DFT results

Task: estimate the GFN1-xTB (tight binding) result for TaMoW2Se8 in Pmm2, #25.
Answer: atomic volume 18.8 A^3/atom

Task: estimate the WC result for AgZnCdTlS4 in I-4, #82.
Answer: atomic volume 23.8 A^3/atom

Q: What does HSE06 give for TaTi2Nb12 in I4/m?
A: The atomic volume is 17.7 A^3/atom.

Task: estimate the SevenNet-0 (machine-learned potential) result for TaO2F in Imma, #74.
Answer: atomic volume 15.6 A^3/atom

When FeTeO3F (P21/c) is measured, the volume is 13.11 Å³/atom (293 K, diffraction).
Q: What does r2SCAN give for FeTeO3F in P21/c, #14 (remark: not the ground state)?
A: The atomic volume is 13.4 A^3/atom.

Task: estimate the PBEsol result for TiCu3O4 in Cm, #8.
Answer: atomic volume 12.3 A^3/atom

Q: What does r2SCAN+D3(BJ) give for LaY2ScO6 in Cm, #8?
A: The atomic volume is 13.6 A^3/atom.

Task: estimate the r2SCAN result for BaAu2SnSe2S2 in C2, #5.
Answer: atomic volume 28.4 A^3/atom

Task: estimate the PET-OMat-S (machine-learned potential) result for ZrFe4Si2 in P42/mnm, #136.
Answer: atomic volume 12.6 A^3/atom

Q: What does r2SCAN give for HfTaCN in P3m1, #156?
A: The atomic volume is 11.4 A^3/atom.

Q: What does PBEsol give for CeY2In3 in P4/mmm?
A: The atomic volume is 25.6 A^3/atom.

Task: estimate the r2SCAN result for PtCu5 in C2/m.
Answer: atomic volume 12.2 A^3/atom